With Boltzmann equation in r2SCAN, we obtain for B3 zinc oxide (temperature: 300, grain: 20) an average lattice thermal conductivity at 300 K from the Boltzmann transport equation with r2SCAN of 53.00 W/mK, a lowest directional κL at 300 K (r2SCAN, phonon BTE) of 53.00 W/mK, a ratio of largest to smallest principal lattice thermal conductivity at 300 K from the phonon Boltzmann equation at the r²SCAN level of 1.00, a mean relative phonon linewidth at 300 K (BTE, r2SCAN) of 0.72 %, a wave-like tunneling fraction of the lattice thermal conductivity at 300 K from the Boltzmann transport equation with r2SCAN of 0.50 % and an average lattice thermal conductivity at 300 K for a grain size of 20 nm (r2SCAN) of 11.7 W/mK. As measured, ZnO (wurtzite, P63mc) has a thermal conductivity of 0.54 W/(cm K) (approximate value).
Calculations on MgZnO2 (Pmc21) (temperature: 300) with Boltzmann equation in r2SCAN yield an average lattice thermal conductivity at 300 K from the Boltzmann transport equation with r2SCAN of 33.16 W/mK, a smallest principal value of the lattice thermal conductivity tensor at 300 K calculated with the r²SCAN functional of 28.2 W/mK, a ratio of largest to smallest principal lattice thermal conductivity at 300 K from the phonon Boltzmann equation at the r²SCAN level of 1.38, a mean relative phonon linewidth at 300 K (BTE, r2SCAN) of 0.83 % and a wave-like tunneling fraction of the lattice thermal conductivity at 300 K from the Boltzmann transport equation with r2SCAN of 0.50 %.
With Boltzmann equation in r2SCAN+rVV10, we obtain for Sn₂GeTe₃ (P3m1, No. 156) (temperature: 300) an average lattice thermal conductivity at 300 K from the Boltzmann transport equation with r2SCAN of 1.38 W/mK, a lowest directional κL at 300 K (r2SCAN, phonon BTE) of 1.10 W/mK, a ratio of largest to smallest principal lattice thermal conductivity at 300 K from the phonon Boltzmann equation at the r²SCAN level of 1.38, a mean relative phonon linewidth at 300 K (BTE, r2SCAN) of 3.44 % and a wave-like tunneling fraction of the lattice thermal conductivity at 300 K from the Boltzmann transport equation with r2SCAN of 15.53 %.
Calculations on Li2BeSiS4 (I-42m) (temperature: 300) with Boltzmann equation in r2SCAN yield an average lattice thermal conductivity at 300 K from the Boltzmann transport equation with r2SCAN of 27.39 W/mK, a smallest principal value of the lattice thermal conductivity tensor at 300 K calculated with the r²SCAN functional of 14.6 W/mK, a ratio of largest to smallest principal lattice thermal conductivity at 300 K from the phonon Boltzmann equation at the r²SCAN level of 2.30, a mean relative phonon linewidth at 300 K (BTE, r2SCAN) of 0.77 % and a wave-like tunneling fraction of the lattice thermal conductivity at 300 K from the Boltzmann transport equation with r2SCAN of 0.61 %.
With Boltzmann equation in r2SCAN, we obtain for calcium metaborate(I) (temperature: 300) an average lattice thermal conductivity at 300 K from the Boltzmann transport equation with r2SCAN of 4.26 W/mK, a smallest principal value of the lattice thermal conductivity tensor at 300 K calculated with the r²SCAN functional of 2.06 W/mK, a κL,max/κL,min (r2SCAN, 300 K) of 4, a mode-averaged phonon linewidth normalized by frequency at 300 K with the r2SCAN meta-GGA of 4.0 % and a wave-like tunneling fraction of the lattice thermal conductivity at 300 K from the Boltzmann transport equation with r2SCAN of 11.14 %.
Calculations on Bi₂Ta₃Nb₃S₁₂ (P6̄2m, No. 189) (temperature: 300) with Boltzmann equation in r2SCAN (remark: without scattering by electrons) yield an average lattice thermal conductivity at 300 K from the Boltzmann transport equation with r2SCAN of 7.81 W/mK, a smallest principal value of the lattice thermal conductivity tensor at 300 K calculated with the r²SCAN functional of 2.46 W/mK and a κL,max/κL,min (r2SCAN, 300 K) of 4.3.
With Boltzmann equation in r2SCAN, we obtain for RbZn₂InO₄ (R3̄m, No. 166) (temperature: 300) an average lattice thermal conductivity at 300 K from the Boltzmann transport equation with r2SCAN of 11.67 W/mK, a smallest principal value of the lattice thermal conductivity tensor at 300 K calculated with the r²SCAN functional of 8.35 W/mK, a κL,max/κL,min (r2SCAN, 300 K) of 1.6, a mode-averaged phonon linewidth normalized by frequency at 300 K with the r2SCAN meta-GGA of 1.9 % and a wave-like tunneling fraction of the lattice thermal conductivity at 300 K from the Boltzmann transport equation with r2SCAN of 1.94 %.
With Boltzmann equation in r2SCAN+rVV10, we obtain for MgCd2As2 (I41/acd) (temperature: 300) an average lattice thermal conductivity at 300 K from the Boltzmann transport equation with r2SCAN of 0.83 W/mK, a lowest directional κL at 300 K (r2SCAN, phonon BTE) of 0.82 W/mK, a ratio of largest to smallest principal lattice thermal conductivity at 300 K from the phonon Boltzmann equation at the r²SCAN level of 1.02, a mean relative phonon linewidth at 300 K (dispersion-corrected r2SCAN) of 5.9 % and a wave-like tunneling fraction of the lattice thermal conductivity at 300 K from r2SCAN with van der Waals corrections of 31 %.
Calculations on beta-ruthenium tetraphosphide (temperature: 300) with Boltzmann equation in r2SCAN yield an average lattice thermal conductivity at 300 K from the Boltzmann transport equation with r2SCAN of 27.40 W/mK, a lowest directional κL at 300 K (r2SCAN, phonon BTE) of 25.71 W/mK, a ratio of largest to smallest principal lattice thermal conductivity at 300 K from the phonon Boltzmann equation at the r²SCAN level of 1.11, a mean relative phonon linewidth at 300 K (BTE, r2SCAN) of 0.30 % and a wave-like tunneling fraction of the lattice thermal conductivity at 300 K from the Boltzmann transport equation with r2SCAN of 0.48 %.
Calculations on MgZnBe₂S₄ (I4̄, No. 82) (temperature: 300, grain: 20) with Boltzmann equation in r2SCAN yield an average lattice thermal conductivity at 300 K from the Boltzmann transport equation with r2SCAN of 16.67 W/mK, a lowest directional κL at 300 K (r2SCAN, phonon BTE) of 15.37 W/mK, a ratio of largest to smallest principal lattice thermal conductivity at 300 K from the phonon Boltzmann equation at the r²SCAN level of 1.13, a mean relative phonon linewidth at 300 K (BTE, r2SCAN) of 0.69 %, a wave-like tunneling fraction of the lattice thermal conductivity at 300 K from the Boltzmann transport equation with r2SCAN of 0.69 % and an average lattice thermal conductivity at 300 K for a grain size of 20 nm (r2SCAN) of 3.5 W/mK.
Calculations on CoBO₃ (R3̄c, No. 167) (temperature: 300) with Boltzmann equation in r2SCAN yield an average lattice thermal conductivity at 300 K from the Boltzmann transport equation with r2SCAN of 68.52 W/mK, a smallest principal value of the lattice thermal conductivity tensor at 300 K calculated with the r²SCAN functional of 64.5 W/mK, a ratio of largest to smallest principal lattice thermal conductivity at 300 K from the phonon Boltzmann equation at the r²SCAN level of 1.09, a mean relative phonon linewidth at 300 K (BTE, r2SCAN) of 0.50 % and a wave-like tunneling fraction of the lattice thermal conductivity at 300 K from the Boltzmann transport equation with r2SCAN of 0.00 %.
With Boltzmann equation in r2SCAN, we obtain for h-BN-type magnesium oxide (temperature: 300) an average lattice thermal conductivity at 300 K from the Boltzmann transport equation with r2SCAN of 81.66 W/mK, a lowest directional κL at 300 K (r2SCAN, phonon BTE) of 58.48 W/mK, a ratio of largest to smallest principal lattice thermal conductivity at 300 K from the phonon Boltzmann equation at the r²SCAN level of 2.19, a mean relative phonon linewidth at 300 K (BTE, r2SCAN) of 0.70 % and a wave-like tunneling fraction of the lattice thermal conductivity at 300 K from the Boltzmann transport equation with r2SCAN of 0.00 %. When MgO (Fm-3m) is measured, the thermal conductivity is 53 W/(m K) (300 K, time-domain thermoreflectance).
With Boltzmann equation in r2SCAN+rVV10, we obtain for Cu3VSeS3 (R3m) (temperature: 300, grain: 50) an average lattice thermal conductivity at 300 K from the Boltzmann transport equation with r2SCAN of 10.74 W/mK, a lowest directional κL at 300 K (r2SCAN, phonon BTE) of 10.33 W/mK, a ratio of largest to smallest principal lattice thermal conductivity at 300 K from the phonon Boltzmann equation at the r²SCAN level of 1.12, a mean relative phonon linewidth at 300 K (BTE, r2SCAN) of 1.18 %, a wave-like tunneling fraction of the lattice thermal conductivity at 300 K from the Boltzmann transport equation with r2SCAN of 0.61 % and a direction-averaged lattice thermal conductivity κL for 50 nm grains at 300 K from dispersion-corrected r2SCAN of 3.2 W/mK.
With Boltzmann equation in r2SCAN, we obtain for YBe₃O₃F₃ (R3, No. 146) (temperature: 300, grain: 20) an average lattice thermal conductivity at 300 K from the Boltzmann transport equation with r2SCAN of 9.68 W/mK, a lowest directional κL at 300 K (r2SCAN, phonon BTE) of 6.66 W/mK, a ratio of largest to smallest principal lattice thermal conductivity at 300 K from the phonon Boltzmann equation at the r²SCAN level of 1.68, a mean relative phonon linewidth at 300 K (BTE, r2SCAN) of 1.39 %, a wave-like tunneling fraction of the lattice thermal conductivity at 300 K from the Boltzmann transport equation with r2SCAN of 3.88 % and an average lattice thermal conductivity at 300 K for a grain size of 20 nm (r2SCAN) of 5.2 W/mK.
Calculations on AlSnSbO6 (P312) (temperature: 300) with Boltzmann equation in r2SCAN yield an average lattice thermal conductivity at 300 K from the Boltzmann transport equation with r2SCAN of 26.42 W/mK, a smallest principal value of the lattice thermal conductivity tensor at 300 K calculated with the r²SCAN functional of 24.9 W/mK, a ratio of largest to smallest principal lattice thermal conductivity at 300 K from the phonon Boltzmann equation at the r²SCAN level of 1.18, a mean relative phonon linewidth at 300 K (BTE, r2SCAN) of 0.66 % and a wave-like tunneling fraction of the lattice thermal conductivity at 300 K from the Boltzmann transport equation with r2SCAN of 0.70 %.
Calculations on BeCdSi₂P₄ (I4̄, No. 82) with Boltzmann equation in r2SCAN yield an average lattice thermal conductivity at 300 K from the Boltzmann transport equation with r2SCAN of 20.32 W/mK, a lowest directional κL at 300 K (r2SCAN, phonon BTE) of 19.71 W/mK, a ratio of largest to smallest principal lattice thermal conductivity at 300 K from the phonon Boltzmann equation at the r²SCAN level of 1.05, a mean relative phonon linewidth at 300 K (BTE, r2SCAN) of 0.43 % and a wave-like tunneling fraction of the lattice thermal conductivity at 300 K from the Boltzmann transport equation with r2SCAN of 0.34 %.
With Boltzmann equation in r2SCAN, we obtain for ZrTiO₄ (zirconium titanate) (P2/c, No. 13) (temperature: 300) an average lattice thermal conductivity at 300 K from the Boltzmann transport equation with r2SCAN of 6.47 W/mK, a smallest principal value of the lattice thermal conductivity tensor at 300 K calculated with the r²SCAN functional of 4.65 W/mK, a κL,max/κL,min (r2SCAN, 300 K) of 1.7, a mode-averaged phonon linewidth normalized by frequency at 300 K with the r2SCAN meta-GGA of 2.4 % and a wave-like tunneling fraction of the lattice thermal conductivity at 300 K from the Boltzmann transport equation with r2SCAN of 9.38 %.
With Boltzmann equation in r2SCAN, we obtain for cristobalite-type boron phosphate (temperature: 300) an average lattice thermal conductivity at 300 K from the Boltzmann transport equation with r2SCAN of 54.66 W/mK, a smallest principal value of the lattice thermal conductivity tensor at 300 K calculated with the r²SCAN functional of 49.1 W/mK, a ratio of largest to smallest principal lattice thermal conductivity at 300 K from the phonon Boltzmann equation at the r²SCAN level of 1.17, a mean relative phonon linewidth at 300 K (BTE, r2SCAN) of 0.60 % and a wave-like tunneling fraction of the lattice thermal conductivity at 300 K from the Boltzmann transport equation with r2SCAN of 0.00 %.
With Boltzmann equation in r2SCAN, we obtain for Pd₂TiO₆ (C2/m, No. 12) (temperature: 300) an average lattice thermal conductivity at 300 K from the Boltzmann transport equation with r2SCAN of 21.96 W/mK, a smallest principal value of the lattice thermal conductivity tensor at 300 K calculated with the r²SCAN functional of 9.47 W/mK, a κL,max/κL,min (r2SCAN, 300 K) of 4.3, a mode-averaged phonon linewidth normalized by frequency at 300 K with the r2SCAN meta-GGA of 1.9 % and a wave-like tunneling fraction of the lattice thermal conductivity at 300 K from the Boltzmann transport equation with r2SCAN of 1.92 %.
Calculations on Zn₂AuInTe₄ (I4̄2m, No. 121) (temperature: 300) with Boltzmann equation in r2SCAN yield an average lattice thermal conductivity at 300 K from the Boltzmann transport equation with r2SCAN of 1.03 W/mK, a lowest directional κL at 300 K (r2SCAN, phonon BTE) of 0.82 W/mK, a ratio of largest to smallest principal lattice thermal conductivity at 300 K from the phonon Boltzmann equation at the r²SCAN level of 1.37, a mean relative phonon linewidth at 300 K (BTE, r2SCAN) of 4.28 % and a wave-like tunneling fraction of the lattice thermal conductivity at 300 K from the Boltzmann transport equation with r2SCAN of 9.12 %.
With Boltzmann equation in r2SCAN, we obtain for Li₂Ca₃O₄ (R3̄m, No. 166) (temperature: 300, grain: 20) an average lattice thermal conductivity at 300 K from the Boltzmann transport equation with r2SCAN of 10.57 W/mK, a lowest directional κL at 300 K (r2SCAN, phonon BTE) of 9.45 W/mK, a ratio of largest to smallest principal lattice thermal conductivity at 300 K from the phonon Boltzmann equation at the r²SCAN level of 1.18, a mean relative phonon linewidth at 300 K (BTE, r2SCAN) of 2.28 %, a wave-like tunneling fraction of the lattice thermal conductivity at 300 K from the Boltzmann transport equation with r2SCAN of 4.63 % and an average lattice thermal conductivity at 300 K for a grain size of 20 nm (r2SCAN) of 5.2 W/mK.
With Boltzmann equation in r2SCAN, we obtain for LiTiCoSi (F-43m) (temperature: 300) an average lattice thermal conductivity at 300 K from the Boltzmann transport equation with r2SCAN of 32.65 W/mK, a lowest directional κL at 300 K (r2SCAN, phonon BTE) of 32.65 W/mK, a ratio of largest to smallest principal lattice thermal conductivity at 300 K from the phonon Boltzmann equation at the r²SCAN level of 1.00, a mean relative phonon linewidth at 300 K (BTE, r2SCAN) of 0.40 % and a wave-like tunneling fraction of the lattice thermal conductivity at 300 K from the Boltzmann transport equation with r2SCAN of 0.00 %.
With Boltzmann equation in r2SCAN, we obtain for wurtzite beryllium telluride (temperature: 300) an average lattice thermal conductivity at 300 K from the Boltzmann transport equation with r2SCAN of 60.28 W/mK, a smallest principal value of the lattice thermal conductivity tensor at 300 K calculated with the r²SCAN functional of 58.2 W/mK, a ratio of largest to smallest principal lattice thermal conductivity at 300 K from the phonon Boltzmann equation at the r²SCAN level of 1.05, a mean relative phonon linewidth at 300 K (BTE, r2SCAN) of 0.25 % and a wave-like tunneling fraction of the lattice thermal conductivity at 300 K from the Boltzmann transport equation with r2SCAN of 0.04 %.
Calculations on NaBeP (P6̄m2, No. 187) (temperature: 300) with Boltzmann equation in r2SCAN+rVV10 yield an average lattice thermal conductivity at 300 K from the Boltzmann transport equation with r2SCAN of 14.61 W/mK, a smallest principal value of the lattice thermal conductivity tensor at 300 K from r²SCAN with van der Waals interactions of 6.22 W/mK, a maximum-to-minimum directional phonon thermal conductivity ratio at 300 K from vdW-corrected r²SCAN of 3, a mean relative phonon linewidth at 300 K (dispersion-corrected r2SCAN) of 1.0 % and a wave-like tunneling fraction of the lattice thermal conductivity at 300 K from the Boltzmann transport equation with r2SCAN of 0.00 %.